Simulation summary

Sc2GaN3 [I4/mmm], on the lattice of Sc2InN3 by DFT-LDA → theoretical smallest valence-to-conduction band gap at the same k-point 0.467 eV
Cs3K2Cl5 [P4/mmm], on the lattice of Cs3Rb2Cl5 by r²SCAN+D4 → theoretical smallest valence-to-conduction band gap at the same k-point 5.482 eV
HfO2 [Pa-3] by GGA-PBEsol → theoretical smallest valence-to-conduction band gap at the same k-point 4.272 eV [lab value: HfO2 (monoclinic, P21/c): smallest direct gap = 5.61 eV (powder, 300 K, diffuse reflectance)]
carobbiite (KF) by GW (G0W0@PBE) → theoretical smallest valence-to-conduction band gap at the same k-point 9.780 eV [lab value: band gap = 10.7 eV (rocksalt)]
Sr3Zr2TiO9 [Cmmm] by AM05 → theoretical smallest valence-to-conduction band gap at the same k-point 2.821 eV
MgCdSTe [R3m], -0.5% biaxial strain in the (11-20) plane by PBE0@PBE → theoretical smallest valence-to-conduction band gap at the same k-point 2.129 eV
W3MoO12 [Pmm2], -4.5% biaxial strain in the (001) plane by HSE06@PBE → theoretical smallest valence-to-conduction band gap at the same k-point 1.894 eV
ScSbSe2Te, 2D sheet, +1% biaxial strain in its plane by GGA-PBE → theoretical smallest valence-to-conduction band gap at the same k-point 0.696 eV